Crystal; Space group; Case; Method; Cell volume per atom [A^3/atom]; lab value
HoFe2Ge2; I4/mmm, no. 139; -; r2SCAN; 16; -
Dy5Tl3; I4/mcm, no. 140; -; r2SCAN; 29; -
La3BiO6; I213, no. 199; -; r2SCAN; 18; -
ZnCo16Ge7O32; Cm, no. 8; -; HSE06; 10; -
monoclinic Y2O3; C2/m; -; r2SCAN; 14; Y2O3 (Ia-3): volume 14.89 Å³/atom (diffraction)
NaGaTe2; I4/mcm, no. 140; -; HSEsol; 28; -
Sr2Au3Ge5; Ibam, no. 72; -; r2SCAN; 22; -
HgCd16Zn7Se16S8; Pm; -; HSEsol; 25; -
Fe2NiB; Pnma, no. 62; -; r2SCAN; 10; -
K2GeTe4; P21/c; -; r2SCAN+rVV10; 37; volume 37.42 Å³/atom (diffraction)
ordered LaIn0.125Ga0.875O3; P-1, no. 2; -; HSE06; 12; -
CrSiS3; R-3, no. 148; -; r2SCAN+rVV10; 19; -
Na3Cu2FeO6; C2/m, no. 12; -; r2SCAN+U; 10; -
Li3GaGeO5; Pna21; -; r2SCAN; 11; -
Na7Sr8Mn8CuH48; Imm2, no. 44; -; HSE06; 11; -
HoAsSe; Pnma; -; r2SCAN+rVV10; 22; -
CaPdZn; Imma, no. 74; -; r2SCAN; 19; -
Ti2GaSb3; P-4m2, no. 115; -; r2SCAN; 20; -
Sr2MnMoO6; P21/c, no. 14; -; r2SCAN; 13; volume 12.81 Å³/atom (diffraction)
SrCuSb2; Pnma, no. 62; -; r2SCAN; 27; -
rocksalt tin monotelluride; -; treated as non-magnetic; r2SCAN+rVV10; 32; SnTe (Fm-3m): volume 31.45 Å³/atom (diffraction)
Ba2PdCu; R3m, no. 160; -; r2SCAN; 37; -
Cd2ScSbO6; P21/c; -; r2SCAN; 12; -
Sc4Ga2O; I4/mmm, no. 139; -; r2SCAN; 18; -